## Cd2SnO4 in Pbam, neutral Cd-on-Sn antisite, 28-atom cell
GGA-PBEsol results
average displacement of first-nearest-neighbor atoms away from the defect site: 0.103 Å
maximum displacement of a host atom from its unrelaxed position: 0.113 Å

## bcc Fe in Im-3m, (111) surface, 6.4 Å film
RPBE results
magnetization M: 2.4 μB/atom

## Bi1 Sb3 Se1 Te5 in #8, point defect Te_{i}^{×}, 30-atom cell, from the pure elements
PBE+D3 results
remark: doubtful: it includes the strain energy of another functional's geometry
formation enthalpy: 2.2 eV

## MgCd2S3 in Pmn21, (100) surface, 6.1 Å film
GGA-PBEsol results
electron affinity: 3.8 eV

## Nb1 Se2 Ta1 Te2 in #187, point defect V_{Te}^{×}, 24-atom cell
PBE+D3(BJ) results
remark: doubtful
electronic density of states near the Fermi level (within about 0.4 eV): 0.698 states/eV per atom

## Cu2 Ge1 O4 in #70, point defect Sb_{Cu}, 1 in 8
PBEsol0 results
remark: doubtful: the moment doesn't fit the electron count, so bands are partly filled on this k-mesh
calculated maximum gap around the Fermi energy: 1.312 eV
calculated energy separation between the highest filled and lowest empty states: 0.000 eV
total magnetic moment per cell: 0.500 Bohr magnetons
max. atomic spin moment ms: 0.737 Bohr magnetons

## BaO2 (barium peroxide) in #71, point defect V_{Ba}^{×}, under -1.6% of biaxial strain in the (100) plane, 24-atom cell
GGA-PBEsol results
total magnetic moment per cell: 2 Bohr magnetons
max. atomic spin moment ms: 0.162 Bohr magnetons

## LiYCu4 in F-43m, Ag substituting for Cu, 1 in 16
GGA-PBEsol results
electronic density of states near the Fermi level (within about 0.4 eV): 0.511 states/eV per atom

## Mo1 N2 Ta1 in #164, point defect N_{i}^{×}, 36-atom cell
LDA results
maximum displacement of a host atom from its unrelaxed position: 0.535 Å

## HfTiO4 (hafnium titanate) in #11
GGA-PBE results
volume: 11 Å³/atom

## Mo1 Se1 Te1 in #160, 2D form, 4 layers
PBE+D3(BJ) results
energy of cleavage: 0.7 J/m^2

## double perovskite cesium silver indium bromide in #225, point defect Se_{Br}, 8.33% Se
LDA results
total magnetic moment per cell: 1.004 Bohr magnetons
max. atomic spin moment ms: 0.613 Bohr magnetons

## Lu1 O7 Sc1 Si2 in #5, point defect N_{O} (site 3 of 4), 1 in 21
GGA-PBE results
total magnetic moment per cell: 0.999 Bohr magnetons
max. atomic spin moment ms: 0.504 Bohr magnetons

## NaBiSe2 in Fd-3m, (001) surface, 9.1 Å film
GGA-PBE results
specific surface energy: 0.2 J/m^2

## In6 N5 P1 in #157, (10-10) slab, 5.5 Å film
GGA-PBEsol results
ionization potential (IP): 5.2 eV

## MoSi2-type Zr2Pd, (100) slab, 5.0 Å film
GGA-PBEsol results
remark: doubtful: the cell's symmetry or starting geometry may have kept it from a lower structure
specific surface energy: 2.1 J/m^2

## HfS2 (hafnium disulfide) in #122, (110) slab, 7.8 Å film
r²SCAN results
remark: doubtful: it includes the strain energy of another functional's geometry
specific surface energy: 0.0 J/m^2

## WMoSe2Te2 in Pmn21, sheet, 1 layer
PBE+D3(BJ) results
mean nearest-neighbour distance: 2.615 Å
thickness between the outermost atoms: 3.969 Å
a-axis lattice constant: 3.342 Å
lattice parameter b: 6.088 Å

## Al2 Cu1 Ni1 in #123, point defect Al_{Ni}^{×}, 32-atom cell
GGA-PBE results
average displacement of first-nearest-neighbor atoms away from the defect site: 0.111 Å
maximum displacement of a host atom from its unrelaxed position: 0.112 Å

## MnP-type palladium monogermanide in #62
GGA-PBEsol results
a-axis lattice constant: 5.708 Å
lattice parameter b: 3.579 Å
c: 6.198 Å
lab value: a = 5.8, b = 3.5 Å (powder, X-ray diffraction, on the paper's own axes)

## In3As2Sb in P3m1, (11-20) surface, 6.6 Å film
GGA-PBEsol results
mean nearest-neighbour distance: 2.665 Å
slab thickness between the outermost nuclei: 5.237 Å
shortest interatomic distance d_min: 2.617 Å

## Al5 In1 N6 in #156, point defect Si_{N} (site 6 of 6), 1 in 24
PBEsol+D3 results
remark: doubtful
total magnetic moment per cell: 0.124 Bohr magnetons
max. atomic spin moment ms: 0.020 Bohr magnetons

## NiCu2Al3 in P-3m1, (10-10) surface, 14.3 Å film
GGA-PBE results
electron work function: 4.5 eV

## MnP-type NiSi in Pnma, Ag substituting for Ni, 1 in 16
LDA results
electronic density of states near the Fermi level (within about 0.4 eV): 0.311 states/eV per atom

## Ge5 Si3 in #156, point defect P_{Si} (site 3 of 3), 1 in 12
GGA-PBEsol results
remark: doubtful
total magnetic moment per cell: 0.225 Bohr magnetons
max. atomic spin moment ms: 0.016 Bohr magnetons

## Ca2 In1 N1 in #63
rev-vdW-DF2 results
calculated E_gap: 0.0 eV
lab value: band gap 0 eV (a metal, no gap)

## NaLiTaNbO6 in R3
r2SCAN+rVV10 results
calculated E_gap: 4.7 eV

## NbC (niobium carbide) in #187
AM05 results
electronic density of states near the Fermi level (within about 0.4 eV): 0.757 states/eV per atom

## hexagonal yttrium oxide in #164, (11-20) slab, 7.3 Å film
WC results
calculated lowest direct bandgap: 3.031 eV
lab value: bulk Y2O3 (Ia-3): band gap 5.8 eV

## Ta2O5 (tantalum pentoxide) in #65, (010) slab, 6.5 Å film
HSE06@PBE results
electron affinity: 3.0 eV
lab value: Ta2O5 (phase not stated): electron affinity 3.3 eV

## TiAl2, (001) film, about 12 Å thick, with Si for the outermost Al
GGA-PBEsol results
density of states at the Fermi level: 0.557 states/eV per atom

## NbWS4 in P-3m1
PBE+D3(BJ) results
a-axis lattice constant: 3.224 Å
c: 23.99 Å